First-principles data

We ran r2SCAN meta-GGA on Ca2TaNbO4F2 (Pbcm) and found that its volume is 13 Å3/atom.
We ran HSE06 hybrid DFT on CsLiGa₂Se₂Cl₄ (No. 1) and found that its volume is 30 Å3/atom.
When NiAs-type IrSb is calculated with r2SCAN meta-GGA, the volume is 20 Å3/atom.
When BeCo₂O₄ (No. 74) is calculated with r2SCAN meta-GGA, the volume is 8 Å3/atom.
We ran PBE0 on vaterite lutetium borate (No. 15) and found that its volume is 10 Å3/atom. As measured, LuBO3 (R-3c) has a volume of 11.31 Å³/atom (diffraction).
We ran r²SCAN+rVV10 on BaDyAuSe3 (Cmcm) and found that its volume is 26 Å3/atom.
When MgAuInS₃ (No. 160) is calculated with HSEsol, the volume is 23 Å3/atom.
We ran r²SCAN+U on FeGaF₆ (No. 148) and found that its volume is 12 Å3/atom.